Calculated properties

According to PBE, Cd2Mg2S3Te (space group #156) has a θ_D from elastic constants of 230.7 K.
At the r2SCAN level, a sheet of AsSbSeTe2 (remark: doubtful) shows an electron affinity of 4.97 eV.
According to LDA, Ge3Si (space group #156) (uniaxial ε_[0001] = -1.5%, ε_⊥ = 0) has a wavenumber of the lowest-lying optical phonon at the Brillouin zone centre (negative if imaginary) of 53.29 1/cm.
According to LDA, V2O5 (space group #139) has a volume of 14.9 Å^3/atom. Experiment gives V2O5 (Pmmn) a volume of 12.80 Å³/atom (292 K, diffraction).